When HfSnS2Se2 (space group C2/m) is calculated with r2SCAN+rVV10, the D(E) averaged from about 0.2 eV below to about 0.2 eV above E_F is 0.110 states/eV per atom, the VRH shear modulus G is 19.07 GPa, the E_VRH is 47.80 GPa and the Hill-averaged Poisson ratio is 0.253.

When V6ZrHfN8 (space group Fmmm) is calculated with GFN1-xTB (tight binding) (remark: without LO-TO splitting), the maximum zone-center phonon frequency (no LO-TO splitting) is 738 cm^-1.

We ran rev-vdW-DF2 on CS2 (space group Cmce) (remark: doubtful) and found that its harmonic mean of the directional hole effective masses is 1.137 mₑ.

When ZrN (space group P63/mmc) is calculated with r²SCAN, the cell volume per atom is 12 Å³ per atom. As measured, ZrN (Fm-3m) has a volume of 11.99 Å³/atom (diffraction).

We ran vdW-DF-C09 on Nb2O5 (space group Pmma) (+1% biaxial strain in the (001) plane) and found that its computed band gap is 1.2 eV. As measured, unstrained Nb2O5 (phase not stated) has a band gap of 3.4 eV (approximate).

We ran r²SCAN on MnCsBr3 (space group Pm-3m) (constrained to the CsMnCl3 lattice) and found that its net magnetic moment μ is 0.0 μB per atom.

When In3Zn5La2 (space group P-4m2) is calculated with LDA (remark: doubtful: it includes the strain energy of another functional's geometry), the ΔE_f is -0.3 eV/atom.

When ZnSn3Mg2O6 (space group Pm) is calculated with rev-vdW-DF2, the median optical transition energy is 4.794 eV.

We ran PBEsol on InCuPdTa (space group F-43m) and found that its cell volume per atom is 16 Å³ per atom.

When cubic perovskite HfPbO3 is calculated with r²SCAN, the density ρ is 10.31 g/cm3, the average nearest-neighbour interatomic distance is 2.230 Å, the lattice parameter a is 4.119 Å and the smallest separation between any lead atom and another atom is 2.912 Å.

When ZnPt4Fe (space group P4/mmm) ((001) in-plane biaxial strain of -1.5%) is calculated with SCAN+rVV10, the net magnetic moment μ is 0.6 μB per atom.

When CuZn7O8 (space group P4/mmm) is calculated with r2SCAN+rVV10, the D(E) averaged from about 0.4 eV below to about 0.4 eV above E_F is 0.070 states/eV per atom, the spin polarisation in the vicinity of the Fermi level is -79.94 % and the highest spin moment of any atom is 0.647 μ_B.

When kesterite-type ZnCu2SiS4 is calculated with r²SCAN, the bulk modulus K is 86 GPa.

When CaSe (space group P63/mmc) is calculated with LDA+SOC, the computed band gap is 1.9 eV. In experiments on CaSe (NaCl type, Fm-3m), the band gap is 3.85 eV (single crystal, 2 K, indirect, X conduction band to Gamma valence band).

When Ta4Se3S5 (space group R3m) is calculated with rVV10, the bulk modulus K is 44 GPa.

We ran r²SCAN on Mn5CuGe2 (space group Amm2) (-1% uniaxial strain along [010]) and found that its cell volume per atom is 14 Å³ per atom.

When VZrHf2N4 (space group Pmmm) (constrained to the Hf2ZrTiN4 lattice) is calculated with PBEsol, the net magnetic moment μ is 0.2 μB per atom.

We ran PBEsol on Ba2MnPtN (space group P4/mmm) (at 4 GPa) and found that its cell volume per atom is 22 Å³ per atom.

We ran r²SCAN on PbPd7Sb2 (space group Fmmm) and found that its D(E) averaged from about 0.2 eV below to about 0.2 eV above E_F is 0.303 states/eV per atom.

When Ga6Hf10N (space group P-31m) is calculated with PET-MAD-S 1.6 (machine-learned potential), the cell volume per atom is 18 Å³ per atom.

When CoPtPdSi3 (space group P4mm) is calculated with LAK, the D(E) averaged from about 0.2 eV below to about 0.2 eV above E_F is 0.478 states/eV per atom.

We ran TPSS on Sn6Ge7Pb3 (space group Pm) (remark: doubtful: it includes the strain energy of another functional's geometry) and found that its ΔE_f is 0.2 eV/atom.

When Pb4MgSe2Te3 (space group I4mm) is calculated with PBEsol, the bulk modulus K is 46 GPa.

We ran MACE-MPA-0 (machine-learned potential) on Ta5NbS8 (space group Pm) and found that its cell volume per atom is 19 Å³ per atom.